First-principles data

At the PET-OMat-S (machine-learned potential) level, K3P (space group P63/mmc) (+3.6% biaxial strain in the (0001) plane) shows a volume per atom of 38.5 Å³/atom. At the PET-OMat-S (machine-learned potential) level, C4 Hf1 Sn1 Ti2 (space group P3m1) shows a lowest optical-branch frequency at the BZ center (negative for an imaginary mode) of 71.01 cm^-1, an average lattice thermal conductivity at 300 K of 33.13 W/(m·K), a 300 K lattice thermal conductivity (LTC) transverse to the c axis of 42.99 W/(m·K), a κ$_{ph}$ ∥ c at 300 K of 13.42 W/(m·K) and an isotopically pure lattice thermal conductivity κ$_{pure}$ at 300 K, averaged over x, y and z of 35.86 W/(m·K). According to optB88-vdW, beta-magnesium silver antimonide ((100)-plane biaxial strain: +0.75%) has a near-Fermi-level density of states (DOS, window half-width ≈ 0.2 eV) of 0.150 states/eV per atom, an energy relative to the unstrained structure of 0.662 meV atom⁻¹ and a ⟨σ$_{∥}$⟩ (tension positive) of 0.641 GPa. According to r²SCAN, cadmium hafnate (CdHfO$_{3}$) (space group R-3) ((10-10)-plane biaxial strain: +1.6%) has an energy relative to the unstrained structure of 4.403 meV atom⁻¹ and a ⟨σ$_{∥}$⟩ (tension positive) of 3.298 GPa. According to WC, K1 S2 Y1 (space group R-3m) ((11-20)-plane biaxial strain: -1%) has an energy relative to the unstrained structure of 1.598 meV atom⁻¹ and a ⟨σ$_{∥}$⟩ (tension positive) of -1.043 GPa. At the MACE-MPA-0 (machine-learned potential) level, C4 Ge1 Pb2 Si3 (space group I-4m2) (remark: doubtful: it relaxed to a cell whose proportions differ from the given one's by over 8%) shows a lowest optical-branch frequency at the BZ center (negative for an imaginary mode) of 46.47 cm^-1. At the MACE-MPA-0 (machine-learned potential) level, D022 TiAl3 (space group I4/mmm) shows a maximum zone-centre vibrational frequency of the computational cell of 336.3 cm^-1. At the GGA-PBEsol level, CeAgGe (space group P63mc) shows a maximum local spin moment of 0.803 Bohr magnetons. In experiments on it, the ordered moment is 1.6 μB (for Ce, neutron powder diffraction). At the PET-OMAD-S (machine-learned potential) level, Ag1 F6 Sn1 (space group P-1) (+3% biaxial (001) strain at constant perpendicular cell length) shows a lowest optical-branch frequency at the BZ center (negative for an imaginary mode) of 60.24 cm^-1. According to Stillinger-Weber (force field), ZnHg3Se4 (space group Amm2) has a volume per atom of 28.9 Å³/atom. According to GGA-PBEsol, β-aluminium titanate (space group Cmcm) (+1% [001] uniaxial strain) has a static dielectric constant of 15.4. At the PET-OMat-S (machine-learned potential) level, Co1 Fe2 (space group Fd-3m) (same cell size and shape as Fe$_{2}$Pd) shows a lowest optical-branch frequency at the BZ center (negative for an imaginary mode) of 101.9 cm^-1. According to LDA+SOC, Al1 N1 Sc2 Ti1 (space group P4/mmm) has a calculated bandgap energy of 0.00 eV. At the PET-OMAD-S (machine-learned potential) level, stannite-type CZTSe (-0.8% [110] uniaxial strain) shows a lowest optical-branch frequency at the BZ center (negative for an imaginary mode) of 58.77 cm^-1. According to WC, Al5 Nb1 Pt1 Ti1 (space group Pmm2) has a calculated bandgap energy of 0.00 eV. According to r²SCAN, Co4 Rh1 (space group I4/m) ((001)-plane biaxial strain: +2%) has a near-Fermi-level density of states (DOS, window half-width ≈ 0.2 eV) of 0.773 states/eV per atom, an electron spin polarization in an energy window around E$_{F}$ of -62.58 %, a maximum local spin moment of 2.027 Bohr magnetons and an energy relative to the unstrained structure of 5.093 meV atom⁻¹.